Within SCAN, NbAs [I41md] (+1% biaxial strain in the (110) plane) is found to have a calculated band gap E$_g$ of 0.00 eV. As measured, unstrained NbAs (I41md) has a band gap of 0 eV (a metal, no gap). RbCsI$_2$ [P-3m1, trigonal] (fixed CsRbBr$_2$ cell) was studied in GW (G0W0@PBE), where its calculated band gap E$_g$ equals 6.32 eV. Within HSE06@PBE, GaIn$_3$Se$_3$S [P3m1, trigonal] ((0001)-plane biaxial strain: -0.75%) is found to have a calculated band gap E$_g$ of 1.27 eV. Within optB86b-vdW, NiRu [R-3m, rhombohedral] is found to have a calculated band gap E$_g$ of 0.00 eV. MgZnSi2O6 [R3] was studied in PBEsol, where its calculated band gap E$_g$ equals 4.57 eV. Within HSE06@PBE, TaBiSr$_2$O$_6$ [Pmm2, orthorhombic] is found to have a calculated band gap E$_g$ of 2.77 eV. Within PBE, ZnO [F-43m] (-1% biaxial strain in the (111) plane) is found to have a calculated band gap E$_g$ of 0.66 eV. In the lab, unstrained ZnO (zinc blende, F-43m) shows a band gap of 3.27 eV. Ti$_6$CN$_5$ [C2/m, monoclinic] ((001)-plane biaxial strain: +3%) was studied in PBE, where its calculated band gap E$_g$ equals 0.00 eV. Within HSE06@PBE, HfSi2N4 [Pm] is found to have a calculated band gap E$_g$ of 3.79 eV. Within r2SCAN, MnSe [P6$_3$mc, hexagonal] (remark: not the ground state) is found to have a calculated band gap E$_g$ of 0.85 eV. Measurements on MnSe (P63mc) find a band gap of 3.5 eV (nanostructure, optical gap). GaInTe$_2$ [I222, orthorhombic] (at p = 3 GPa) was studied in mBJ (remark: doubtful: so small a gap may close between the k-points), where its calculated band gap E$_g$ equals 0.02 eV. Within PBE+D3, Ga$_6$PAs$_4$Sb [R3, rhombohedral] (fixed In$_6$PAs$_4$Sb cell) is found to have a calculated band gap E$_g$ of 0.00 eV. GaAlN2 [P3m1] was studied in HSE06@PBE, where its calculated band gap E$_g$ equals 3.99 eV. MoWS$_4$ [R3m, rhombohedral] (under uniaxial strain of +3% in the [11-20] direction) was studied in vdW-DF-C09, where its calculated band gap E$_g$ equals 0.61 eV. In the lab, Mo0.5W0.5S2 (R3m) shows a band gap of 2.2 eV (nanostructure, 1 layer, 295 K, scanning tunnelling spectroscopy). AgCuIn [Cm] (+3% biaxial strain in the (001) plane, other dimensions held) was studied in r2SCAN, where its calculated band gap E$_g$ equals 0.00 eV. GaAuBr$_4$ [Cmmm, orthorhombic] was studied in LDA, where its calculated band gap E$_g$ equals 0.00 eV. Within LAK, Sb2FeAlO6 [C2/m] is found to have a calculated band gap E$_g$ of 0.00 eV. Within HSEsol, SnSiO$_4$ [Cmmm, orthorhombic] (fixed GeSiO$_4$ cell) is found to have a calculated band gap E$_g$ of 5.48 eV. Within LDA, Zr$_{10}$SiAsSb$_6$ [P-31m, trigonal] (under uniaxial strain of +1% in the [0001] direction) is found to have a calculated band gap E$_g$ of 0.00 eV. Within HSE03, an ultrathin sheet of C (+4% in-plane uniaxial strain perpendicular to the shortest lattice vector, other dimensions fixed) is found to have a calculated band gap E$_g$ of 0.00 eV. InBGe [P6$_3$/mmc, hexagonal] was studied in optB88-vdW, where its calculated band gap E$_g$ equals 0.00 eV. Within r2SCAN, Hf2ZrSnO8 [I-42m] is found to have a calculated band gap E$_g$ of 4.44 eV. Within GW (G0W0@PBE), TiO2 [P42/nmc] (on the lattice of HfO2) is found to have a calculated band gap E$_g$ of 2.91 eV. In the lab, unstrained TiO2 (phase not stated) shows a band gap of 3.0 eV (298 K). half-Heusler BiCoZr (under uniaxial strain of -1.5% in the [110] direction) was studied in GW (G0W0@PBE), where its calculated band gap E$_g$ equals 1.17 eV.